Simulation summary

| Crystal | Symmetry | Theory | Calculated least direct gap [eV] | experimental value |
|---|---|---|---|---|
| CsCaAs (cesium calcium arsenide) | P4/nmm | DFT-HSE06 | 2.52 | - |
| monoclinic AlGaO3 | C2/m | DFT-HSE06 | 5.20 | AlGaO3 (alloy, R-3c): band gap 6.45 eV (film, XPS energy-loss onset) |
| K4MgS3 (potassium magnesium sulfide) | C2/m | DFT-HSE06 | 3.27 | - |
| Pb2CrO4 (lead chromium oxide) | P42/mbc | DFT-HSE06 | 0.87 | - |